DFT results

According to r2SCAN+rVV10, cubic π-stannous sulfide has a rigidity modulus of 17.2 GPa, an elastic modulus of 42.4 GPa, a Poisson's ratio σ of 0.24, a crystal density of 4.99 g/cm^3, a B of 26.9 GPa and a Ranganathan–Ostoja-Starzewski anisotropy index of 0.21. As measured, SnS (Pnma) has a shear modulus of 14.5 GPa (ultrasonic pulse echo), a Young's modulus of 39.6 GPa (ultrasonic pulse echo), a Poisson's ratio of 0.251 (polycrystal, 97% dense, ultrasonic longitudinal and transverse speeds) and a bulk modulus of 38.68 GPa (polycrystal, 97% dense, ultrasonic speeds). As measured, SnS (orthorhombic, Pnma) has a density of 5.08 g/cm³.
According to r2SCAN+rVV10, Na3ScU2Te6 in C2/m, No. 12 has a mean net atomic charge of Na from Bader analysis of 0.85 e, a mean net atomic charge of Sc from Bader analysis of 1.71 e, a mean net atomic charge of U from Bader analysis of 1.71 e and a mean net atomic charge of Te from Bader analysis of -1.28 e.
According to r2SCAN shifted to the HSE06 gap, InSb2O4Cl in P4/mmm, No. 123 has an ordinary index n_o at 589 nm (E ⊥ c) of 2.43 and an index of refraction along c at a wavelength of 589 nm of 2.34.
At the r2SCAN+U shifted to the HSE06 gap level, SrNiCr2O8 in R-3, No. 148 shows a n_∞ of 2.21, an ε_inf of 4.89, an optical constant n at 589 nm of 2.32, an optical birefringence (λ → ∞) of 0.066, a birefringence at a wavelength of 589 nm of 0.080 and an Abbe coefficient of 15.
At the r2SCAN shifted to the HSE06 gap level, Sr3IrO6 in R-3 shows a n_∞ of 2.15, an ε_inf of 4.62, an optical constant n at 589 nm of 2.42, an optical birefringence (λ → ∞) of 0.067, a birefringence at a wavelength of 589 nm of 0.153 and an E_onset (direct absorption, α = 1/μm) of 2.26 eV.
At the r2SCAN+U level, K2RaMnV2O8 in P-3m1, No. 164 shows a net magnetic moment μ of 0.36 μB per atom.
According to r2SCAN meta-GGA, La12Co6Zn in Im-3 has a magnetisation μ_0M of 0.020 T and a degree of spin polarisation at the Fermi energy of -4 %.
According to r2SCAN+rVV10, RbAgCeCl6 in P-31c has a mean net atomic charge of Rb from Bader analysis of 0.89 e, a mean net atomic charge of Ag from Bader analysis of 0.66 e, a mean net atomic charge of Ce from Bader analysis of 2.22 e and a mean net atomic charge of Cl from Bader analysis of -0.63 e.
At the r2SCAN meta-GGA level, Mn2NiPd8 in C2/m, No. 12 shows a volume of 14.6 Å^3/atom.
According to r2SCAN+rVV10, Y4S3 in R-3m, No. 166 has an yttrium 4d occupation number per atom of 2.2, a sulfur 3p occupation number per atom of 4.6 and a centre of gravity of the occupied S 3p states with respect to the Fermi energy of -5.49 eV.
According to r2SCAN meta-GGA, Y3IrGe3 in C2/m, No. 12 has a ħω_p of 2.49 eV, a root-mean-square Fermi velocity of 3.15 ×10⁵ m/s, a product of electrical resistivity ρ and carrier mean free path λ of 27.4 ×10⁻¹⁶ Ω m², a lowest plasma frequency ω_p of 1.84 eV, a maximum plasma frequency of 2.77 eV and a resistivity–mean free path product along the best axis of 20.6 ×10⁻¹⁶ Ω m².
At the r2SCAN meta-GGA level, CaScZn2 in P4/mmm, No. 123 shows a L* of 75, a CIE a* of 0.00, a b* value of -1 and a chroma C* of 1.
At the r2SCAN meta-GGA level, Sc5TiZn6 in Cmmm, No. 65 (remark: metallic, and in good metals electrons carry most of the heat) shows a ratio of bulk modulus to shear modulus of 1.82, a P-wave velocity V_P of 5.37 km/s, a transverse acoustic velocity of 3.02 km/s, an average sound velocity of 3.36 km/s, a Θ_D of 382 K and a minimum lattice contribution to the thermal conductivity of 0.93 W/(m K).
According to r2SCAN meta-GGA, Nb6MnGa2 in P-62m, No. 189 has an elastic constant C11 of 285 GPa, an elastic constant C12 of 109 GPa, an elastic constant C13 of 127 GPa, an elastic constant C33 of 210 GPa and an elastic constant C44 of 77.4 GPa.
At the r2SCAN+rVV10 shifted to the HSE06 gap level, C16H19IO3S in P-1 shows an E_onset (direct absorption, α = 1/μm) of 4.30 eV, a calculated absorption onset energy minus bandgap of 0.32 eV, an E_onset (direct absorption, α = 10/μm) of 4.38 eV, a coefficient of direct absorption for 589 nm light of 0.00 per μm and an ideal solar cell efficiency for a 0.5 μm thick absorber with direct absorption only of 0.0 %.
According to r2SCAN meta-GGA, K2CaAtO6 in Fm-3m has a ΔE_f of -1.35 eV per atom.
At the r2SCAN meta-GGA level, SrPdIn5 in P4/mmm, No. 123 shows a rigidity modulus of 27.5 GPa, an elastic modulus of 70.2 GPa, a Poisson's ratio σ of 0.28, a crystal density of 7.29 g/cm^3, a B of 52.6 GPa and a Ranganathan–Ostoja-Starzewski anisotropy index of 0.10.
According to r2SCAN meta-GGA, Gd2UN4 in Pbam, No. 55 has an energy above hull (E_hull) of 0.0 meV atom⁻¹, an E_coh of 6.43 eV per atom, a crystal density of 9.91 g/cm^3 and a SOC-corrected formation energy of -1.792 eV per atom.
According to r2SCAN meta-GGA, Fe2Pd3Pt in Cmcm, No. 63 has a Fe 3d projected DOS at the Fermi level (states/eV per Fe atom) of 0.60, a Pd 4d projected DOS at the Fermi level (states/eV per Pd atom) of 0.27 and a Pt 5d projected DOS at the Fermi level (states/eV per Pt atom) of 0.23.
According to r2SCAN meta-GGA, YMg2 in Fd-3m has an avg. Bader vol. (Y) of 23.6 Å³ and an avg. Bader vol. (Mg) of 22.5 Å³.
According to r2SCAN+rVV10, Y5Sn2Sb2 in Cmce, No. 64 has a N(E_F) with SOC of 0.58 per eV per atom.
At the r2SCAN meta-GGA level, BaRh(PO4)2 in C2/m shows a Rh atomic magnetic moment μ(Rh) of 0.43 μB.
At the r2SCAN+U+rVV10 level, TlIn2CrCl6 in P21/c, No. 14 shows a mean net atomic charge of Tl from Bader analysis of 0.72 e, a mean net atomic charge of In from Bader analysis of 0.82 e, a mean net atomic charge of Cr from Bader analysis of 1.66 e and a mean net atomic charge of Cl from Bader analysis of -0.67 e.
At the r2SCAN meta-GGA level, Sr2LaPt in P4/nmm, No. 129 shows a DOS at the Fermi level of 0.69 per eV per atom.
At the r2SCAN+U+rVV10 level, VO2Te in C2/m shows an abs(C_Q) for O of 1.14 MHz, a highest pure quadrupole resonance frequency of oxygen of 0.332 MHz, a main component V_zz of the EFG tensor at Te of -66.1 ×10²¹ V/m² and an electric field gradient asymmetry η at the tellurium nucleus of 0.11.
At the r2SCAN meta-GGA level, Na3AmF6 in P21/c, No. 14 shows an americium 6d occupation number per atom of 1.0, a centroid of the occupied Am 6d PDOS (E_VBM = 0) of -5.40 eV, an americium 5f occupation number per atom of 6.2, a centroid of the occupied Am 5f PDOS (E_VBM = 0) of -0.51 eV, a fluorine 2p occupation number per atom of 5.6 and a centroid of the occupied F 2p PDOS (E_VBM = 0) of -4.78 eV.
At the r2SCAN meta-GGA level, Sr2InGa7 in P-4m2, No. 115 shows a spectral reflectance R(λ) at 450 nm of 64 %, a spectral reflectance R(λ) at 550 nm of 58 %, a spectral reflectance R(λ) at 633 nm of 58 % and a spectral reflectance R(λ) at 650 nm of 59 %.
At the r2SCAN meta-GGA level, La3CoAl3Ge2 in P-62m shows a worst-axis ρ_0λ of 49.9 ×10⁻¹⁶ Ω m².
At the HSE06 hybrid DFT level, RaPuCl6 in R-3, No. 148 shows a calculated band gap of 2.83 eV.
At the r2SCAN meta-GGA level, FeRh4Al5 in P4/mmm (remark: metallic, and in good metals electrons carry most of the heat) shows a ratio of bulk modulus to shear modulus of 1.54, a P-wave velocity V_P of 6.76 km/s, a transverse acoustic velocity of 3.99 km/s, an average sound velocity of 4.42 km/s, a Θ_D of 561 K and a minimum lattice contribution to the thermal conductivity of 1.5 W/(m K).
At the r2SCAN+rVV10 shifted to the HSE06 gap level, RbBi2Cl7 in Cmmm, No. 65 shows a n_∞ of 2.08, an ε_inf of 4.31, an optical constant n at 589 nm of 2.21, an optical birefringence (λ → ∞) of 0.083, a birefringence at a wavelength of 589 nm of 0.173 and an Abbe coefficient of 9.1.
According to r2SCAN+U, iron(II) carbonate (FeCO3) in C2/c, No. 15 has a ΔE_f of -1.61 eV per atom. When FeCO3 (siderite, R-3c) is measured, the formation enthalpy is -740.57 kJ/mol (298 K).